With WC, we obtain for CsN3 [P4/mmm] a volume of 22.2 A^3/atom.

With DFT-HSE06, we obtain for Zn3SnSe4 [I-42m] a ρ_calc of 4.948 g/cc, a nearest-neighbor distance averaged over all atoms of 2.536 Å, a lattice constant a of 6.000 Å, a c of 11.76 Å and an average of the 3 shortest interatomic distances from the Se site of 2.498 Å.

Calculations on AuAg4 [I4/m] with DFT-r2SCAN yield a lattice constant a of 6.478 Å, a c of 4.129 Å, a ρ_calc of 12.05 g/cc, a nearest-neighbor distance averaged over all atoms of 2.893 Å, a minimum distance from Ag to its nearest neighbors of 2.893 Å and a longest Ag bond length in the first coordination shell of 2.910 Å.

Calculations on ordered Na0.25Li0.75Cl0.5I0.5 [C2] with DFT (LDA) (remark: doubtful) yield a directional harmonic mean hole mass ⟨1/m_h*⟩⁻¹ of 4.917 m_e.

With HSE12s, we obtain for KSr2AsO [P4/mmm] a calculated energy gap of 1.27 eV.

Calculations on V2CuGa [Pmmm] with DFT-HSE06 yield a formation enthalpy of -0.12 eV atom⁻¹.

Experimentally, Te (P3221) has a highest zone-centre phonon of 141 cm⁻¹ (Raman at room temperature). Calculations on Te [R-3] with DFT-PBEsol (remark: without LO-TO splitting) yield a highest-frequency Γ mode without LO–TO splitting of 122 cm-1.

Calculations on Zr2Si2TeSe [P4mm] (+1% biaxial strain in the (110) plane) with DFT-r2SCAN yield a lattice constant a of 3.644 Å, a c of 9.607 Å, a ρ_calc of 5.795 g/cc, a nearest-neighbor distance averaged over all atoms of 2.729 Å, a minimum distance from Zr to its nearest neighbors of 2.766 Å and a longest Zr bond length in the first coordination shell of 2.950 Å.

Calculations on ordered AuCd0.5Zn1.5Al0.5Ga0.5S4 [P1] with DFT-PBEsol yield a volume of 20.5 A^3/atom.

With mBEEF, we obtain for CdPb5Se6 [C2/m] (remark: doubtful: it includes the strain energy of another functional's geometry) a formation enthalpy of -0.52 eV atom⁻¹.

Calculations on Ag2SiS3 [Cmc2_1] with AM05 yield a directional harmonic mean hole mass ⟨1/m_h*⟩⁻¹ of 0.746 m_e.

With r²SCAN+SOC, we obtain for Pd2CuSn2 [P-3m1] a formation enthalpy of -0.33 eV atom⁻¹.

With OFR2, we obtain for AgCuAl6 [P4/mmm] a density of states N(E) averaged over approximately E_F ± 0.2 eV of 0.358 states/eV per atom.

With DFT (LDA), we obtain for PdTe2Se3 [Pm] a formation enthalpy of -0.20 eV atom⁻¹.

With SG4, we obtain for Sr2CaMgO4 [I-4m2] a mean clamped-ion dielectric constant of 3.870, a static refractive index n(0) averaged over directions of 1.967 and a birefringence (n_e − n_o) of -0.025.

With HLE17, we obtain for MoNb5N6 [P-6m2] a calculated energy gap of 0.00 eV.